{"formula": "Mn4PtNi", "sg": "No. 65", "xc": "PBEsol", "remark": "doubtful", "volume [Å³/atom]": 11.7}
{"formula": "HgZnSeS", "sg": "No. 9", "case": "+1.2% axial strain in the [010] direction", "xc": "r2SCAN", "volume [Å³/atom]": 24.2}
{"formula": "C15 TaV2", "sg": "No. 227", "xc": "optB88-vdW", "volume [Å³/atom]": 15.1, "lab value": "volume = 15.29 Å³/atom (diffraction)"}
{"formula": "SrZn2F6", "sg": "No. 12", "xc": "r2SCAN", "volume [Å³/atom]": 14.6}
{"formula": "zinc blende beryllium selenide", "xc": "PBEsol", "volume [Å³/atom]": 16.9}
{"formula": "palladium diselenide", "sg": "No. 61", "case": "-1% axial strain in the [100] direction", "xc": "rev-vdW-DF2", "volume [Å³/atom]": 20.5, "lab value": "unstrained PdSe2 (Pbca): volume = 21.20 Å³/atom (diffraction)"}
{"formula": "CaPb2SnTe4", "sg": "P4/mmm", "xc": "HSE06", "volume [Å³/atom]": 33.6}
{"formula": "RbKSn2Sb2", "sg": "No. 99", "xc": "vdW-DF-cx", "volume [Å³/atom]": 38.9}
{"formula": "TaW2C2", "sg": "No. 71", "xc": "HSE06", "volume [Å³/atom]": 11.9}
{"formula": "MgZn3Se2Te2", "sg": "Cm", "xc": "PET-OMAD-S (machine-learned potential)", "volume [Å³/atom]": 26.2}
{"formula": "KI2", "sg": "P-1", "xc": "PET-OMAD-S (machine-learned potential)", "volume [Å³/atom]": 45.8}
{"formula": "Sc2ZnO4", "sg": "No. 160", "xc": "LDA", "volume [Å³/atom]": 11.8}